- potassium actinium lanthanum oxide (K2AcLaO4) (space group P2/m): PBEsol volume per atom 19.0 A^3/atom
- trigonal barium disilicide (space group P-3m1), -2.4% strain applied along the [0001] axis: WC volume per atom 24.3 A^3/atom; vs experiment: unstrained BaSi2 (P-3m1): volume = 25.20 Å³/atom (diffraction)
- beryllium zinc oxide (BeZn3O4) (space group I-42m), under an applied pressure of 5 GPa: HSE06 volume per atom 10.1 A^3/atom
- Ta2CoAl3 (space group R-3m), at 2.5 GPa: LDA volume per atom 13.9 A^3/atom